DFT results

crystal	space group	case	method	remark	result	experimental value
rocksalt lithium chloride	-	-	DFT-PBEsol	-	average high-frequency dielectric constant 3.082; long-wavelength refractive index n∞ averaged over polarisation directions 1.756; linear birefringence (e-ray index minus o-ray index) 0.000	electronic permittivity 2.68, refractive index 1.662 (at 589 nm, 298 K)
Zn5S2Se2Te	I-4m2	+2% uniaxial strain along [001]	DFT-PBEsol	doubtful	average high-frequency dielectric constant 7.460; long-wavelength refractive index n∞ averaged over polarisation directions 2.731	-
orthorhombic potassium niobate	-	-	DFT-PBE	-	average high-frequency dielectric constant 5.493	electronic permittivity 4.5 (single crystal, at 1060 nm, square of refractive index at 1.06 um)
CdHgZn2S4	Cm	-	DFT-PBE	doubtful	average high-frequency dielectric constant 6.960; long-wavelength refractive index n∞ averaged over polarisation directions 2.638	-